DFT results

We ran PET-OMat-S (machine-learned potential) on Ga2BP2As in I-4m2, no. 119 and found that its elastic constant C44 is 62.46 GPa, its Poisson's ratio (Hill average) is 0.248, its Vickers hardness (empirical estimate) is 8.215 GPa, its longitudinal speed of sound in a polycrystal is 6.111 km/s, its transverse speed of sound in a polycrystal is 3.539 km/s and its elastic Debye temperature is 443.8 K.

When YLuAl2O6 in P4/mmm, no. 123 is calculated with OFR2, the hole mass (harmonic mean over directions) is 0.736 m_e.

We ran HSE06 on LaGa2 in P6/mmm (-1% uniaxial strain along [1-100]) and found that its volume is 23.8 Å³/atom. When unstrained LaGa2 (P6/mmm) is measured, the volume is 23.72 Å³/atom (293 K, diffraction).

We ran HSE06 on Cu2Ge in Pnma, no. 62 and found that its density of states within about 0.4 eV of the Fermi level is 0.239 states/eV per atom.

When CrRhF6 in P-31c is calculated with PBEsol, the net moment is 0.37 μB/atom.

When C4H12CuN2O4 in P2_1/c, no. 14 is calculated with optB86b-vdW+U (remark: doubtful), the mean electron mass is 5.60 m_e.

When Mg2ScN in R-3m is calculated with PBEsol (remark: without LO-TO splitting), the top optical phonon is 487 cm-1.

When Sc4SbS2 in Cmcm (-4.5% biaxial strain in the (001) plane, other dimensions held) is calculated with HSE06, the density of states within about 0.4 eV of the Fermi level is 0.365 states/eV per atom, the energy relative to the unstrained cell is 59.58 meV/atom and the mean in-plane stress, positive in tension is -11.61 GPa.

We ran HSE03 on a 2D sheet of CuCl2 (-1.2% uniaxial strain in its plane, at right angles to a shortest lattice vector) (remark: doubtful: this k-mesh is coarse for a metal) and found that its ionization energy is 7.79 eV.

We ran HSE06 on Ti4PdPtNi2Si4 in Pm, no. 6 (on the lattice of Hf4PdPtNi2Si4) and found that its computed band gap is 0.91 eV.

When Ag3Zn2F7 in I4/mmm, no. 139 is calculated with optB88-vdW, the hole mass (harmonic mean over directions) is 4.553 m_e.

We ran HSE06 on Pb3Cd3S2Se4 in P-3m1, no. 164 and found that its computed smallest direct gap is 1.113 eV and its hole mass (harmonic mean over directions) is 0.316 m_e.

When Ni3Al in I4/mmm is calculated with HSE03, the density of states within about 0.2 eV of the Fermi level is 0.575 states/eV per atom, the mean Fermi velocity is 3.641 10⁵ m/s, the shear modulus (Hill average) is 68.42 GPa, the Young's modulus (Hill average) is 183.4 GPa, the energy relative to the Pm-3m structure is 115.8 meV/atom and the Poisson's ratio (Hill average) is 0.340. As measured, Ni3Al (L1_2, Pm-3m) has a shear modulus of 77.8 GPa. As measured, Ni3Al (Pm-3m) has a Poisson's ratio of 0.305 (polycrystal, 298 K). As measured, Ni3Al (cubic L12, Pm-3m) has a Young's modulus of 203.1 GPa (ceramic, 300 K).

We ran mTASK on Mo2Ir3Co3 in P-6m2, no. 187 (remark: doubtful) and found that its density of states within about 0.2 eV of the Fermi level is 0.522 states/eV per atom, its spin polarisation near the Fermi level is -30.74 % and its largest spin moment on one atom is 1.812 μB.

We ran r2SCAN on SrCr2NiF8 in Cmmm and found that its computed band gap is 0.00 eV.

We ran LDA on C18H10Cl2O2S2 in P-1 and found that its computed smallest direct gap is 1.271 eV. When C18H10Cl2O2S2 (P-1) is measured, the optical gap is 2.08 eV (295 K, optical spectroscopy).

We ran PBE0 on Cs3LuF6 in Fm-3m, no. 225 and found that its computed smallest direct gap is 8.403 eV.

When GaB2As3 in P63mc (+0.5% biaxial strain in the (0001) plane) is calculated with r2SCAN, the energy relative to the unstrained cell is 0.638 meV/atom and the mean in-plane stress, positive in tension is 1.287 GPa.

We ran PBEsol+DMFT on Nb2SiC in P6_3/mmc, no. 194 (-1% biaxial strain in the (0001) plane) and found that its largest lasting moment of a d shell in the paramagnet is 0.038 μB, its largest instantaneous moment of a d shell is 1.687 μB and its mass enhancement of the quasiparticles is 1.056.

When Hf2Zr3Se4Te6 in Cm is calculated with r2SCAN+D3(BJ), the shortest distance from Hf to its first shell of neighbours is 2.665 Å and the longest distance from Hf to its first shell of neighbours is 2.922 Å.

We ran PBEsol on ZrSeTe in I2_12_12_1, no. 24 (+1% uniaxial strain along [010]) and found that its onset of strong absorption (10 per μm) is 1.545 eV, its reflectance at 589 nm is 38.32 %, its refractive index at 589 nm is 3.773, its extinction coefficient at 589 nm is 1.298, its refractive index at 193 nm is 1.481 and its extinction coefficient at 193 nm is 1.251.

When C2H8ClN5O in P-1, no. 2 (-3% uniaxial strain along [001]) is calculated with r2SCAN+D3(BJ) (remark: doubtful), the mean electron mass is 4.46 m_e.

When SiO2 in P2_1, no. 4 is calculated with MS-PBEl, the volume is 15.9 Å³/atom. As measured, SiO2 (P3221) has a volume of 12.55 Å³/atom (diffraction).

When Mo2CrMn3 in R-3m is calculated with r2SCAN, the volume is 12.3 Å³/atom.

When MgZnS2 in P3m1 is calculated with r2SCAN (remark: without LO-TO splitting), the top optical phonon is 367 cm-1.

We ran GFN1-xTB (tight binding) on Si5Ge4Sn in Imm2, no. 44 and found that its volume is 23.7 Å³/atom.

When Sc2W2BC2 in P1, no. 1 (-1.6% biaxial strain in the (001) plane) is calculated with r2SCAN, the density of states within about 0.4 eV of the Fermi level is 0.388 states/eV per atom, the energy relative to the unstrained cell is 8.896 meV/atom and the mean in-plane stress, positive in tension is -6.821 GPa.

We ran LDA on Al4As3Sb in P-4m2, no. 115 and found that its hole mass (harmonic mean over directions) is 0.209 m_e.

When BaCa3Se4 in I4/mmm is calculated with PET-OMAD-S (machine-learned potential), the shear modulus (Hill average) is 28.05 GPa, the Young's modulus (Hill average) is 70.16 GPa, the highest zone-centre vibration of the computed cell is 214.4 cm⁻¹, the energy relative to the P4/mmm order is 5.021 meV/atom, the Poisson's ratio (Hill average) is 0.251 and the longitudinal speed of sound in a polycrystal is 4.469 km/s.

We ran r2SCAN+D3(BJ) on SnSeHBr in R3m, no. 160 and found that its computed band gap is 0.00 eV.

When Ba3ZrHf2O9 in P4/mmm, no. 123 (at 3 GPa) is calculated with PET-MAD-S 1.6+D3(BJ) (machine-learned potential), the volume is 14.3 Å³/atom.

When NiAgSn2 in P21/m (-4.5% uniaxial strain along [010]) is calculated with HSE06, the density of states within about 0.2 eV of the Fermi level is 0.270 states/eV per atom, the energy relative to the unstrained cell is -0.307 meV/atom and the uniaxial stress, positive in tension is 0.359 GPa.